SrAgI2Br (C2) by SevenNet-0+D3(BJ) (machine-learned potential) -> V/N 35.0 A^3/atom
RbLiCdO2 (No. 156) by PBEsol -> V/N 15.3 A^3/atom
β-Si3N4 (No. 176), at 9 GPa by r2SCAN -> V/N 10.1 A^3/atom [experiment: Si3N4 (P63/m) at ambient pressure: volume 10.39 Å³/atom (150 K, diffraction)]
TeAsCl (No. 186) by HSE06+D3 -> V/N 26.8 A^3/atom